## AlGaInSb3 (space group P3m1)
PBEsol results
remark: without LO-TO splitting
maximum zone-center phonon frequency (no LO-TO splitting): 312 cm^-1

## calcite-type ScBO3 (space group R-3c)
HSEsol results
calculated minimum direct band gap: 6.310 eV

## ordered Ge0.5Si2.5N4 (space group Pm), -2.4% isotropic strain within the (001) plane
GFN1-xTB (tight binding) results
average volume per atom: 11.2 Å^3/atom

## ScLuO3 (space group P3m1), +3.6% biaxial strain in the (0001) plane
SevenNet-0 (machine-learned potential) results
E_strained − E_unstrained: 24.23 meV/atom
average in-plane stress (tensile positive): 8.642 GPa

## OsSb2 (space group Pnnm), +2% uniaxial strain along [100]
r²SCAN results
unit-cell parameter a: 6.085 Å
lattice constant b: 6.690 Å
cell length c: 3.220 Å
mass density: 10.99 g/cc
avg. NN distance r_NN: 2.649 Å
shortest Sb–neighbor distance in the first coordination shell: 2.649 Å
lab value: OsSb2 (Pnnm): a = 5.938, b = 6.696, c = 3.204 Å (298 K, diffraction, on the paper's own axes); unstrained OsSb2 (loellingite, Pnnm): density = 11.291 g/cm³

## GeSi2N4 (space group Imma), +0.8% biaxial strain in the (001) plane
GFN1-xTB (tight binding) results
direction-averaged hole mass m_h (harmonic mean): 1.412 m_0
E_strained − E_unstrained: 1.608 meV/atom
average in-plane stress (tensile positive): 3.351 GPa

## Cd2SnSeTe2 (space group P-3m1)
PET-OMat-S (machine-learned potential) results
bulk modulus: 46 GPa

## LuAlLa2O6 (space group P3m1)
PBE results
average volume per atom: 14.2 Å^3/atom

## ordered Ga0.75Al0.25N (space group P3m1), -1.2% isotropic strain within the (10-10) plane
GFN1-xTB (tight binding) results
E_strained − E_unstrained: 2.318 meV/atom
average in-plane stress (tensile positive): -2.445 GPa

## NbMnO4 (space group P2/c)
r²SCAN results
remark: not the ground state
mass density: 5.384 g/cc
avg. NN distance r_NN: 1.919 Å
unit-cell parameter a: 4.654 Å
lattice constant b: 5.671 Å
cell length c: 4.952 Å
β angle of the conventional unit cell: 91.23 °
lab value: NbMnO4 (rutile, P42/mnm): density = 5.02 g/cm³ (293 K, pycnometry)

## Sn4SSeTe2 (space group P2/m)
PBE results
formation energy: -0.34 eV/atom

## ordered Mg0.5Zn0.5Se (space group P3m1)
PBE results
conduction-band effective mass: 0.13 m_0

## NiRuV2Si2 (space group R3m)
PBEsol results
unit-cell parameter a: 3.981 Å
cell length c: 19.03 Å
mass density: 6.062 g/cc
avg. NN distance r_NN: 2.398 Å

## V2ZrHf2O10 (space group R3m)
PBEsol results
unit-cell parameter a: 3.486 Å
cell length c: 42.18 Å
mass density: 7.966 g/cc
avg. NN distance r_NN: 2.067 Å

## ordered GaTe0.5Se0.5 (space group R-3m)
PBEsol results
unit-cell parameter a: 3.968 Å
cell length c: 19.53 Å
mass density: 6.473 g/cc
avg. NN distance r_NN: 2.782 Å
shortest Te–neighbor distance in the first coordination shell: 2.870 Å
distance from Te to its farthest first-shell neighbor: 2.870 Å

## Ga2In2NAs3 (space group R3m)
PBE results
N(E) within ~0.2 eV of E_F: 0.082 states/eV per atom

## MoHfLi2O6 (space group R3)
PBEsol results
calculated energy gap: 2.51 eV

## CuLi4AsF3 (space group P6/mmm), +2.25% axial strain in the [0001] direction
PET-OMat-S (machine-learned potential) results
average volume per atom: 13.4 Å^3/atom

## Na6CTe (space group Pmmm)
PBEsol results
average volume per atom: 31.4 Å^3/atom

## Li3Mn4FeO8 (space group P-1)
PBE+U results
formation energy: -2.05 eV/atom

## HfTa4C5 (space group Immm), +1% uniaxial strain along [001], other dimensions held
r²SCAN results
N(E) within ~0.2 eV of E_F: 0.256 states/eV per atom
E_strained − E_unstrained: 2.103 meV/atom
uniaxial stress (tension positive): 5.899 GPa

## NiPtCoMn (space group Imma), -3% isotropic strain within the (001) plane
PBEsol results
average volume per atom: 11.6 Å^3/atom

## GeIn2Te4 (space group R3m)
r²SCAN results
calculated energy gap: 0.00 eV

## LiF (space group Fm-3m), -0.8% uniaxial strain along [001]
GW (G₀W₀@LDA) results
calculated energy gap: 14.10 eV
lab value: unstrained LiF (Fm-3m): band gap = 14.2 eV

## Tl2VCS (space group P-6m2)
PBEsol results
net spin moment: 0.18 Bohr magnetons per atom

## rhodochrosite (MnCO3) (space group R-3c), -0.5% uniaxial strain along [11-20]
PBEsol results
mean ε_trans: 0.185 %

## LaB2C2 (space group P4/mbm)
LDA results
N(E) within ~0.2 eV of E_F: 0.199 states/eV per atom

## SnCl4 (space group P2/c), on the lattice of ZrCl4
PBE+D3(BJ) results
conduction-band effective mass: 0.78 m_0

## PtCdAl2 (space group P-3m1)
PBE results
N(E) within ~0.2 eV of E_F: 0.517 states/eV per atom
average Fermi velocity: 7.285 10⁵ m/s

## Al2ScYO6 (space group P-3m1)
r²SCAN results
direction-averaged hole mass m_h (harmonic mean): 1.194 m_0

## Be4TeO7 (space group F-43m), pressure: 6 GPa
PBEsol results
unit-cell parameter a: 7.531 Å
mass density: 4.287 g/cc
avg. NN distance r_NN: 1.638 Å
shortest Te–neighbor distance in the first coordination shell: 1.917 Å
distance from Te to its farthest first-shell neighbor: 1.917 Å
volume change: -2.894 %
lab value: Be4TeO7 (F-43m) at ambient pressure: a = 7.577 Å (diffraction); Be4TeO7 (cubic, F-43m) at ambient pressure: density = 4.2 g/cm³ (powder, measured density)

## Ge2Al2Te5 (space group P-3m1)
rev-vdW-DF2 results
unit-cell parameter a: 4.104 Å
cell length c: 16.86 Å
mass density: 5.655 g/cc
avg. NN distance r_NN: 2.860 Å
shortest Te–neighbor distance in the first coordination shell: 2.733 Å
distance from Te to its farthest first-shell neighbor: 3.007 Å